{"formula": "Ag2Zn2AlInSe6", "sg": "P1", "xc": "DFT-HSE06", "cell volume per atom [Å³/atom]": 25.4}
{"formula": "V2Ta", "sg": "Cmcm", "xc": "DFT-PBEsol", "remark": "without LO-TO splitting", "highest Γ-point phonon frequency [cm⁻¹]": 255}
{"formula": "tungsten diarsenide", "sg": "C2/m", "case": "+0.5% (001) biaxial strain", "xc": "CHGNet 0.3.0 (machine-learned potential)", "lowest optical phonon frequency at Γ (imaginary shown as negative) [cm⁻¹]": 71.99}
{"formula": "Zn2Cu", "sg": "P4/nmm", "case": "on the lattice of Ag2Cu", "xc": "DFT-HSE06", "lowest optical phonon frequency at Γ (imaginary shown as negative) [cm⁻¹]": 35.79}
{"formula": "InKCl2", "sg": "R-3m", "xc": "DFT (LDA)", "remark": "doubtful: it relaxed to a cell whose proportions differ from the given one's by over 8%", "harmonic average of the effective mass of holes over crystal directions [m_e]": 1.298}
{"formula": "AuScO2", "sg": "P63/mmc", "xc": "N12", "cell volume per atom [Å³/atom]": 13.5}
{"formula": "TiIr3", "sg": "R-3m", "xc": "DFT-r2SCAN", "elastic modulus C33 [GPa]": 653.3, "elastic modulus C44 [GPa]": 158.0, "Voigt-Reuss-Hill Poisson ratio ν_VRH": 0.262, "longitudinal wave velocity of the polycrystalline aggregate [km s⁻¹]": 5.585, "shear sound speed (polycrystalline) [km s⁻¹]": 3.170, "Debye characteristic temperature from elastic data [K]": 431.7}
{"formula": "IrRbKCsH6", "sg": "F-43m", "xc": "r²SCAN+D3(BJ)-ATM", "Γ-point frequency of the computational cell's topmost phonon branch [cm⁻¹]": 2089}
{"formula": "CrVZr2", "sg": "R-3m", "xc": "rev-vdW-DF2", "theoretical VBM–CBM gap [eV]": 0.00}
{"formula": "Au2AsPS8", "sg": "C2", "xc": "DFT-PBEsol", "CBM effective mass [m_e]": 0.79}
{"formula": "LaBa2SbO6", "sg": "C2/m", "xc": "DD-RSH-CAM", "theoretical lowest direct band-gap energy E_dir [eV]": 7.278}
{"formula": "zinc gallate", "sg": "Cmcm", "xc": "DFT (LDA)", "remark": "doubtful: it includes the strain energy of another functional's geometry", "enthalpy of formation [eV/atom]": -1.95}
{"formula": "CoYSi", "sg": "P4/nmm", "xc": "SevenNet-l3i5 (machine-learned potential)", "GH [GPa]": 44.50, "aggregate Young's modulus Y (VRH) [GPa]": 114.3, "elastic modulus C11 [GPa]": 165.2, "elastic modulus C12 [GPa]": 63.64, "elastic modulus C13 [GPa]": 70.80, "elastic modulus C33 [GPa]": 90.66}
{"formula": "Sr2Bi2Se7", "sg": "Imma", "xc": "DFT-r2SCAN", "electronic density of states near the Fermi level (within about 0.4 eV) [states/eV per atom]": 0.281}
{"formula": "Ag2Ni3Mg", "sg": "P-3m1", "xc": "DFT-HSE06", "elastic modulus C33 [GPa]": 226.0, "elastic modulus C44 [GPa]": 34.28, "Voigt-Reuss-Hill Poisson ratio ν_VRH": 0.356, "longitudinal wave velocity of the polycrystalline aggregate [km s⁻¹]": 4.546, "shear sound speed (polycrystalline) [km s⁻¹]": 2.150, "Debye characteristic temperature from elastic data [K]": 300.4}
{"formula": "Y2CBr2", "sg": "R-3m", "xc": "PBE0", "theoretical VBM–CBM gap [eV]": 2.25}
{"formula": "Zn2MgO3", "sg": "I4/mmm", "case": "at p = 6 GPa", "xc": "evGW@r²SCAN", "remark": "doubtful: differences from other cells or methods may come from unequal k-meshes, smearings or other settings", "theoretical VBM–CBM gap [eV]": 4.73, "experiment": "Zn2MgO3 (alloy, P63mc): band gap = 3.99 eV (film, optical transmission)"}
{"formula": "RuPt2RhAl2", "sg": "P-4m2", "xc": "DFT-PBEsol", "remark": "without LO-TO splitting", "highest Γ-point phonon frequency [cm⁻¹]": 387}
{"formula": "VTaN2", "sg": "P321", "xc": "DFT-r2SCAN", "volumetric mass density [g/cm3]": 10.39, "⟨dNN⟩ [Å]": 2.005, "a [Å]": 5.070, "c-axis length [Å]": 5.596, "d_avg (V site to first-shell neighbours) [Å]": 2.068}
{"formula": "NiCN2", "sg": "R-3m", "xc": "DFT-r2SCAN", "cell volume per atom [Å³/atom]": 9.8, "experiment": "NiCN2 (P63/mmc): volume = 9.98 Å³/atom (293 K, diffraction)"}
{"formula": "GaAlAu4Mg2Ca2", "sg": "C222", "xc": "DFT-HSE06", "cell volume per atom [Å³/atom]": 21.5}
{"formula": "Zn2HgSeTe2", "sg": "Imm2", "xc": "PET-MAD-S 1.6+D3(BJ) (machine-learned potential)", "GH [GPa]": 21.12, "aggregate Young's modulus Y (VRH) [GPa]": 55.54, "Voigt-Reuss-Hill Poisson ratio ν_VRH": 0.315, "longitudinal wave velocity of the polycrystalline aggregate [km s⁻¹]": 3.460, "shear sound speed (polycrystalline) [km s⁻¹]": 1.798, "Debye characteristic temperature from elastic data [K]": 196.8}
{"formula": "tetragonal lead titanate", "sg": "P4mm", "case": "+2% (100) biaxial strain", "xc": "HISS", "theoretical VBM–CBM gap [eV]": 3.71}
{"formula": "ZnPtScMg", "sg": "F-43m", "xc": "optPBE-vdW", "remark": "without LO-TO splitting", "highest Γ-point phonon frequency [cm⁻¹]": 258}